DFT results

Mg4La2PtAg in Amm2, (110) surface, 7.8 Å film; vdW-DF2; mean density of states in a window of roughly ±0.2 eV centred on EF: 0.811 states/eV per atom
cubic TaAu3S4 in P-43m; EV93; average electron effective mass: 0.28 m0
Hf5SSe9 in Cm, sheet, 2 layers; r2SCAN+D3(BJ); calculated direct band gap: 1.020 eV
NaIO3 in Pnma, (100) surface, 9.6 Å film; DFT-LDA; EA: 3.49 eV
orthorhombic Be25As2Te27 in Imm2, near configuration; HSEsol (remark: doubtful: it includes the strain energy of another functional's geometry); binding energy Eb of the defect pair (negative for attraction): -1.842 eV
tetragonal ordered Cd0.2Hg0.8Te in I-4m2; r²SCAN; formation energy: -0.26 eV atom⁻¹
tetragonal USi2 in I41/amd; GGA-PBEsol; volume per atom: 17.3 Å^3/atom [expt.: volume 18.14 Å³/atom (diffraction)]
monoclinic ZnCsAs in C2/m; GGA-PBEsol (remark: without LO-TO splitting); highest Γ-point phonon frequency: 267 cm^-1
Rb2TiCl4Br2 in I4/mmm; DFT-LDA; calculated energy gap: 1.73 eV
trigonal InAuCo in P3m1; HSE; mean density of states in a window of roughly ±0.2 eV centred on EF: 0.243 states/eV per atom; spin polarization ratio near the Fermi energy: -17.99 %; largest atomic spin magnetic moment: 1.948 μ_B
Sr4Ag in I4/m, (001) surface, 6.0 Å film; PET-OMat-S (machine-learned potential); surface energy σ: 0.39 J/m^2
monoclinic ordered W0.5Mo0.5S1.5Te0.5 in Pm, isolated sheet, number of layers: 1; evGW0@r2SCAN; calculated direct band gap: 2.501 eV